niobium chromium nitride (Nb4CrN5) [I4/m], (100) slab, 3.4 Å thick film / r2SCAN meta-GGA / surface formation energy: 1.45 J/m²
iron antimonide (Fe5Sb4) [I4/m] / GGA-PBEsol / volume per atom: 17.1 Å3/atom
Sr-Rh-Ga compound SrRh2Ga2 [Fddd] / HSE06 hybrid DFT (remark: doubtful: it includes the strain energy of another functional's geometry) / E_form: -0.86 eV/atom
B4PAsSb2(11-20) surface [R3m], 5.2 Å thick film / GGA-PBEsol / WF: 5.19 eV
Co-Cu-Al compound CoCu5Al [R3m], (11-20) slab, 3.8 Å thick film / r2SCAN+rVV10 / calculated band gap: 0.00 eV
TiSi3C4 [P3m1], P substitutional on C (site 4 of 8), 12.5% P-doped / r2SCAN meta-GGA / calculated largest spacing between adjacent energy levels near the Fermi level: 0.670 eV / calculated energy of the lowest unoccupied state relative to the highest occupied state: 0.000 eV
Si6CSn2Ge3 [C2] / WC (remark: doubtful: it includes the strain energy of another functional's geometry) / alloy formation enthalpy from the C2 parent compounds Si6CGe5 and Si6CSn5: 12.47 meV per atom
Cd3Hg3S5Te [P3m1], neutral Cd antisite on the Hg site (site 1 of 3), relative to the pure elements, supercell of 36 atoms / SevenNet-0 (machine-learned potential) / formation energy E_f: -0.98 eV
rock-salt tantalum(IV) carbide, As substitutional on Ta, on 1 of 27 sublattice sites / r2SCAN meta-GGA / near-Fermi-level density of states (DOS, window half-width ≈ 0.4 eV): 0.266 states/eV per atom
HfZr4SSe9 [Cm] / DFT-LDA (remark: doubtful: it includes the strain energy of another functional's geometry) / alloy formation enthalpy from the Cm parent compounds Hf5SSe9 and Zr5SSe9: -1.476 meV per atom
Sr4FeSbO8 [Cmmm], N substitutional on O (next to 1 Fe), on 1 of 16 sublattice sites / GGA-PBEsol (remark: not the ground state) / net spin magnetization integrated over the cell: 9 μ_B / max. atomic spin moment m_s: 3.798 μ_B
Pt-Cu compound Pt2Cu3 [C2/m], neutral interstitial B, 30 atoms per supercell / vdW-DF3-opt1 / near-Fermi-level density of states (DOS, window half-width ≈ 0.4 eV): 0.530 states/eV per atom
PtNi3 [R-3m], (10-10) surface, 6.8 Å film / r2SCAN meta-GGA / average nearest-neighbor distance ⟨d_NN⟩: 2.435 Å / extent of the slab's atomic coordinates along the surface normal: 6.027 Å / min. internuclear distance: 2.367 Å
TaNb3C2N2(11-20) surface [P-6m2], 7.5 Å thick film / r2SCAN meta-GGA / average nearest-neighbor distance ⟨d_NN⟩: 2.095 Å / extent of the slab's atomic coordinates along the surface normal: 6.062 Å / min. internuclear distance: 1.982 Å
SrH4N2(001) surface [I4_1/amd], 10.9 Å thick film / GGA-PBEsol / E_vac − E_CBM: 1.81 eV
Ba-Ag-Sn compound BaAgSn [P2_13], (001) slab, 7.3 Å thick film / r2SCAN meta-GGA / E_vac − E_CBM: 2.24 eV
wolframite-type NiMoO4 [P2/c], Pd substituting for Ni, 1 in 4 / PBEsol+SOC (remark: doubtful: the moment doesn't fit the electron count, so bands are partly filled on this k-mesh) / net spin magnetization integrated over the cell: 4.234 μ_B / max. atomic spin moment m_s: 1.421 μ_B / largest magnitude of the atomic orbital moment μ_L: 0.144 μ_B
Si6C [I-4m2] / GGA-PBEsol / near-Fermi-level density of states (DOS, window half-width ≈ 0.4 eV): 0.063 states/eV per atom
Ti-Mo-W-Rh compound Ti8MoWRh6 [I4/mmm] / TM (remark: doubtful: it includes the strain energy of another functional's geometry) / E_form: -0.60 eV/atom
cadmium tin telluride (CdSnTe2) [P4/mmm] / GGA-PBEsol / calculated band gap: 0.00 eV
indium tin chromium fluoride (InSnCrF6) [P3] / rev-vdW-DF2 / CBM effective mass: 1.25 m0
Hf-Ru-Co compound Hf5Ru4Co [P4/mmm] / MGGAC / near-Fermi-level density of states (DOS, window half-width ≈ 0.2 eV): 0.348 states/eV per atom
wolframite-type MgWO4 [P2/c] / GGA-PBEsol / calculated largest spacing between adjacent energy levels near the Fermi level: 3.368 eV / calculated energy of the lowest unoccupied state relative to the highest occupied state: 3.368 eV [experimental value: band gap = 4.95 eV (77 K, excitation threshold of thermally stimulated luminescence)]
Sc-Au-In compound ScAuIn [P-62m], (10-10) slab, 11.0 Å thick film / HSE06 hybrid DFT (remark: doubtful) / near-Fermi-level density of states (DOS, window half-width ≈ 0.2 eV): 0.503 states/eV per atom
Pd-Pb compound Pd7Pb8 [P2/m] / GGA-PBEsol / near-Fermi-level density of states (DOS, window half-width ≈ 0.4 eV): 0.484 states/eV per atom
La-Y-Pt compound LaYPt2 [Amm2] / GGA-PBEsol / near-Fermi-level density of states (DOS, window half-width ≈ 0.2 eV): 0.655 states/eV per atom / mean Fermi velocity ⟨v_F⟩: 4.856 10⁵ m/s
CdI2-type stannic selenide, B substitutional on Sn, on 1 of 9 sublattice sites / rVV10 / substitutional energy: 1.73 eV
lithium strontium arsenide (LiSrAs) [Pnma], (010) slab, 6.7 Å thick film / HSE06 hybrid DFT / calculated lowest direct bandgap: 1.609 eV
YSeO3F [P2_1/c], H substitutional on O (3-fold site), on 1 of 12 sublattice sites / r2SCAN+rVV10 / calculated energy of the lowest unoccupied state relative to the highest occupied state: 0.935 eV
Sc-Pd-Pb compound ScPd2Pb [Fm-3m], (110) slab, 9.3 Å thick film / GGA-PBEsol / near-Fermi-level density of states (DOS, window half-width ≈ 0.2 eV): 0.613 states/eV per atom
NbZnGa [P4/nmm], (100) surface, 9.2 Å film / r2SCAN+SOC / WF: 4.42 eV
Nb-W compound NbW7 [P4/mmm], Ti substitutional on W (site 4 of 4), on 1 of 28 sublattice sites / r2SCAN meta-GGA / near-Fermi-level density of states (DOS, window half-width ≈ 0.4 eV): 0.387 states/eV per atom